wolframite-type TaScO4, (010) face, against: SiC; band alignment (HSE06, as a correction to r2SCAN); HSE06 conduction band offset relative to cubic SiC 2.06 eV; Ev(cubic SiC) − Ev at the HSE06 level 1.55 eV; lower of the electron and hole barrier heights from cubic SiC calculated with HSE06 1.55 eV
tetragonal GeS2 (I41/acd); HSE06; computed min. direct gap 3.53 eV; computed band gap in the presence of spin-orbit coupling 3.53 eV; crystal density 2.83 g/cm3; decomposition energy (negative if stable) 16 meV/atom [expt.: GeS2 (amorphous): optical gap = 3.2 eV (298 K, approximate); GeS2 (orthorhombic, Fdd2): density = 2.94 g/cm³ (287 K)]
cubic NbKF6 (Fm-3m); PBEsol; volume 23.6 A^3/atom [expt.: NbKF6 (P-4c2): volume = 16.85 Å³/atom (diffraction)]
orthorhombic Ti3Ba6Te2O18 (Immm); HSE06; computed band gap Eg 3.33 eV
tetragonal InMg2LiTe4 (I-42m); derived from HSE06, and from the study of doping limits (r2SCAN+rVV10, against HSE06's band edges); energy span from the hole-doping limit to the electron-doping limit 0.97 eV
monoclinic Bi2Ba5Te2 (P21/c); r2SCAN+rVV10; crystal density 5.88 g/cm3; decomposition energy (negative if stable) 33 meV/atom; cohesive energy per atom 3.96 eV/atom
monoclinic SnMnCa2O6 (P21/c); r2SCAN+U; net magnetization 0.30 μB/atom
monoclinic MgB2O4 (P21); r2SCAN; ΔHf -2.74 eV/atom
monoclinic Cu5Ba2Si2 (C2/m); r2SCAN; net magnetization 0.00 μB/atom
Sm3Cu3Sb4 (I-43d); r2SCAN+rVV10 (remark: 4f moments left out); net magnetization 0.00 μB/atom
cubic CoMoGe (F-43m), (111) face; r2SCAN; surface energy per unit area 1.78 J/m^2
tetragonal Sn4Sc4Ba5NaRb (I4mm); r2SCAN+rVV10; crystal density 3.97 g/cm3; decomposition energy (negative if stable) 67 meV/atom; cohesive energy per atom 3.46 eV/atom; electronic DOS g(EF) 0.59 per eV per atom
trigonal AlGa2Hf (P-3m1), (0001) face; r2SCAN; surface energy per unit area 0.73 J/m^2
Hf3Pt12In (P4/mmm); r2SCAN; net magnetization 0.00 μB/atom
tetragonal BiLi7S2 (I41md); r2SCAN+rVV10; rigidity modulus 30 GPa; modulus of elasticity in tension 70 GPa
monoclinic AgCaSrIO6 (P21), (10-1) face; r2SCAN (remark: perhaps lowered by a distortion); surface energy per unit area 0.80 J/m^2
monoclinic ZrYb4N4 (P2/m), (001) face; r2SCAN; surface energy per unit area 1.62 J/m^2
triclinic TcAl15Y8N24 (P1); r2SCANh; net magnetization 0.00 μB/atom
rhombohedral Ir2Si3S3 (R-3); HSE06; computed min. direct gap 2.13 eV
CaCu5-type SrCu5 (P6/mmm); r2SCAN; volume 15.7 A^3/atom [expt.: volume = 16.21 Å³/atom (diffraction)]
CsZr6BCl14 (Cmce); HSE06; computed min. direct gap 1.88 eV
V3ReFeSb (Amm2); r2SCAN; volume 15.7 A^3/atom
orthorhombic Ru3Th (Cmcm); r2SCAN; bulk elastic modulus 160 GPa
Sc2ZrW2ReOs2 (R-3m); r2SCAN; crystal density 13.06 g/cm3; cohesive energy per atom 6.97 eV/atom; electronic DOS g(EF) 0.57 per eV per atom